GGA-PBEsol run on SnGe (F-43m, No. 216) finished: volume = 28.8 Å³ per atom
PBE+U run on RbGdCdSe3 (Cmcm, No. 63) finished: largest spin moment on one atom = 6.870 μB
GGA-PBEsol run on Nb3ZrC2 (Cm, No. 8) finished: density = 7.578 g/cm³, mean distance to the nearest neighbour = 2.189 Å, lattice constant a = 11.45 Å, lattice constant b = 3.145 Å, lattice constant c = 5.453 Å, β of the conventional cell = 118.4 °
GGA-PBE run on MgHgPbSe3 (P-6) finished: volume = 27.4 Å³ per atom
r2SCAN+rVV10 run on W4S3Se5 (Cm, No. 8), Cm order with 40% unlike pairs (remark: doubtful: it includes the strain energy of another functional's geometry) finished: energy relative to the Cm order with 50% unlike pairs = 3.250 meV/atom
r²SCAN run on AuSn2Sb2 (C222, No. 21) finished: formation energy = 0.12 eV per atom
EAM (force field) run on aluminium, started as R-3m finished: volume = 16.6 Å³ per atom [experiment: volume 16.60 Å³/atom (diffraction)]
PET-OMat-S (machine-learned potential) run on La2MnAlO6 (P4/mmm, No. 123) finished: bulk modulus = 163 GPa
GGA-PBE run on WNbS4 (P-6m2) finished: calculated band gap = 0.00 eV
LDA run on Cd4Pb2S3Se3 (P3m1, No. 156) (remark: doubtful) finished: mean electron effective mass = 0.26 electron masses
GGA-PBEsol run on Al4P2AsSb (P-42m, No. 111) finished: calculated band gap = 0.45 eV
GGA-PBE run on CsCl-type TiZn, started as CsCl type finished: shear modulus (Hill average) = 47.91 GPa, Young's modulus (Hill average) = 126.0 GPa, elastic constant C11 = 133.3 GPa, elastic constant C12 = 103.1 GPa, elastic constant C44 = 98.52 GPa, Poisson's ratio (Hill average) = 0.315
GGA-PBE run on ZrC (Fm-3m), on the lattice of TaC (remark: doubtful) finished: elastic constant C11 = 818.7 GPa [experiment: unstrained ZrC (Fm-3m): C11 470 GPa (roughly, at room temperature, from phonon dispersion curves)]
rev-vdW-DF2 run on tetragonal bismuth(III) oxybromide (P4/nmm, No. 129) finished: lowest optical phonon at the zone centre (negative if imaginary) = 64.26 cm⁻¹
GGA-PBE run on RhPtCu6 (P-6m2, No. 187), +1% biaxial strain in the (10-10) plane finished: volume = 13.0 Å³ per atom
GGA-PBEsol run on Na5Cl4Br (R-3m, No. 166), +2.4% biaxial strain in the (0001) plane finished: hole mass (harmonic mean over directions) = 1.305 m_e, energy relative to the unstrained cell = 2.622 meV/atom, mean in-plane stress, positive in tension = 0.945 GPa
PBE+U run on PbV2O4 (Cmmm, No. 65) finished: calculated gap between filled and empty bands at the mesh's k-points, which can be wider than the band gap (0 if under 0.1 eV) = 0.19 eV
PBE+D3 run on GeSi4C5 (P3m1, No. 156), +1% biaxial strain in the (0001) plane finished: hole mass (harmonic mean over directions) = 0.591 m_e
GGA-PBEsol run on CoPt2NiSi4 (Pm, No. 6), -2% biaxial strain in the (010) plane (remark: doubtful: the average over energy may be far from the value at the Fermi level itself, and can even change the other way) finished: density of states within about 0.2 eV of the Fermi level = 0.283 states/eV per atom
GW (G0W0@PBE) run on rhombohedral barium metatitanate (R3m, No. 160), -1.6% biaxial strain in the (0001) plane finished: calculated band gap = 4.11 eV [experiment: BaTiO3 (P4mm): band gap 3.2 eV (undoped)]
r²SCAN run on wurtzite HgS (P63mc), -1.2% uniaxial strain along [11-20] finished: calculated band gap = 0.00 eV [experiment: unstrained HgS (P3121): band gap 2.1 eV (red form)]
rev-vdW-DF2 run on WMo3Te8 (Pmm2), +1.6% biaxial strain in the (010) plane, other dimensions held finished: hole mass (harmonic mean over directions) = 1.345 m_e, energy relative to the unstrained cell = 5.940 meV/atom, mean in-plane stress, positive in tension = 2.359 GPa
GGA-PBE run on Ba2TiSnO6 (Pmm2, No. 25) (remark: without LO-TO splitting) finished: highest zone-center phonon frequency = 648 cm⁻¹
LAK run on IrMn (P4/mmm, No. 123), +3% uniaxial strain along [110], other dimensions held (remark: doubtful) finished: largest spin moment on one atom = 3.345 μB